BaY2NiO5 (Immm): theory against experiment

Band gap
- expt.: 2.3 eV (photoemission and inverse photoemission)
- calculated, r²SCAN+U+rVV10: 2.62 eV
- calculated, r²SCAN+U: 2.72 eV
- calculated, GGA-PBE: 0.93 eV
- calculated, r²SCAN: 2.17 eV
- calculated, r²SCANh: 3.23 eV
- calculated, GLLB-SC: 3.30 eV
- calculated, HSE06: 3.62 eV

Highest zone-center phonon (calculated without LO-TO splitting)
- expt.: 759 cm⁻¹ (295 K, infrared reflectivity)
- calculated, r²SCAN+U: 769 cm⁻¹

Volume
- expt.: 13.63 Å³/atom (diffraction)
- expt.: 13.65 Å³/atom (diffraction)
- calculated, r²SCAN: 13.62 Å³/atom
- calculated, r²SCANh: 13.57 Å³/atom
- calculated, r²SCAN+U+rVV10: 13.56 Å³/atom
- calculated, r²SCAN+U: 13.7 Å³/atom
- calculated, GGA-PBE: 13.85 Å³/atom